At the DFT-r2SCAN level, TiAl2B6 (P6/mmm) shows a volume of 8 Å³/atom. According to DFT-r2SCAN, Ra4Ba2Hf5TiO18 (Amm2) has a volume of 15 Å³/atom. According to DFT-r2SCAN, Pt5SiSb (P4/mmm) has a volume of 16 Å³/atom. According to r2SCAN+rVV10, the zinc palladium oxide ZnPdO3 (R3c) has a volume of 10 Å³/atom. According to DFT-r2SCAN, intermetallic Na3SnBi2 (Cmcm) has a volume of 28 Å³/atom. According to DFT-HSE06, RaSi4O9 (P321) has a volume of 12 Å³/atom. According to DFT-r2SCAN, the hafnium titanium tantalum nitride Hf3Ti2TaN6 (C2/m) has a volume of 11 Å³/atom. At the DFT-r2SCAN level, orthorhombic antiperovskite Ca3SiO (Pnma) shows a volume of 21 Å³/atom. Measurements on Ca3SiO (Pnma) find a volume of 20.98 Å³/atom (diffraction).